Simulation summary

Crystal; Symmetry; System; Functional; Remark; Computed E_g (direct) [eV]; expt.
wolframite-type MgMoO4; P2/c; (110) surface, 3.6 Å film; HSE06; -; 5.268; bulk MgMoO4 (C2/m): band gap = 4.97 eV (single crystal, optical absorption edge)
strontium metasilicate; #33; (010) facet, 16.9 Å thick layer; PBEsol; -; 4.011; -
CsAgTeCl₆; #149; (112̄0) facet, 3.5 Å thick layer; PBEsol; -; 0.240; -
magnesium orthogermanate; #55; (010) facet, 9.0 Å thick layer; HISS; -; 6.086; Mg2GeO4 (spinel, Fd-3m): optical gap = 5.1 eV (film, spectroscopic ellipsometry)
ordered Hg₀.₅Zn₀.₅Te; #31; -; LDA; doubtful: the gap is so narrow that the bands may be crossed or inverted; 0.017; -
Cs₂OsO₂Cl₄; #139; (100) facet, 3.6 Å thick layer; r2SCAN; -; 2.092; -
KBH4; P42/nmc; (001) surface, 9.8 Å film; LDA; -; 5.374; -
BaCu₂HfSe₄; #23; (100) facet, 12.6 Å thick layer; sX-LDA; -; 2.172; -
ordered In₀.₂Ga₀.₄Al₀.₄P; #119; (100) facet, 7.8 Å thick layer; HSE06; -; 2.298; -
RbLiSnCl₆; #149; (112̄0) facet, 6.5 Å thick layer; HSE06; -; 4.416; -
KBiSSe; #160; -; HSE06; -; 2.334; -
SnZnSSe; #160; two-dimensional crystal, 1-layer; rev-vdW-DF2; -; 2.045; -
ZnHfN₂; #156; (112̄0) facet, 8.1 Å thick layer; vdW-DF2; -; 2.172; -
Ag₂GeS₂Se; #36; (100) facet, 11.8 Å thick layer; r2SCAN; -; 1.452; -
A-type Y2O3; P-3m1; (10-11) surface, 5.5 Å film; HSE06; -; 2.502; bulk Y2O3 (Ia-3): band gap = 5.6 eV (approximate)
Nb2Sn3S7Se3; Cm; sheet, 2 layers; HISS; -; 0.530; -
RbO₄Br; #62; -; N12-SX; -; 5.945; -
ordered Sn₀.₈Ge₀.₂Te; #166; (112̄0) facet, 6.6 Å thick layer; PBEsol; doubtful: the cells may differ in a second way, such as a distortion that only some of them made, so their differences needn't come from the stated change; 0.239; -
TeAsI; #11; two-dimensional crystal, 1-layer; rVV10; -; 1.209; -
AgZnGaTe₃; #8; (010) facet, 8.7 Å thick layer; HSE06; -; 2.187; -
Sn3Ge2Si; I-4m2; (100) surface, 4.3 Å film, hydrogen-capped; r2SCAN+D3(BJ); -; 1.872; -
KCN6O2; P-1; -; HSE06; -; 4.427; -
palladium tetrafluoride; -; (100)-oriented film, thickness: approx. 12 Å; PBEsol; doubtful: the gap is so narrow that the bands may be crossed or inverted; 0.062; -
CaZrO3; R-3; (0001) surface, 10.1 Å film; HSE06; -; 4.717; -
AlBN₂; #160; (112̄0) facet, 7.1 Å thick layer; sX-LDA; -; 3.152; -
CsAlTe2; I4/mcm; (100) surface, 9.0 Å film; PBEsol; -; 2.416; -
ordered In₀.₅Al₀.₅Se; #2; (100) facet, 9.9 Å thick layer; r2SCAN; -; 1.801; -
CsInBr2; C2/c; (001) surface, 10.0 Å film; sX-LDA; -; 2.564; -
CsK2AsO4; I-42m; (100) surface, 9.6 Å film; HSE06; -; 4.343; -
Mg2CdZnSe4; I-42m; (100) surface, 14.8 Å film; PBEsol; -; 0.605; -
LaY₃S₆; #11; (010) facet, 6.0 Å thick layer; SG4; -; 2.093; -
monoclinic indium tantalate; -; (001) facet, 7.8 Å thick layer; HSEsol; -; 4.224; -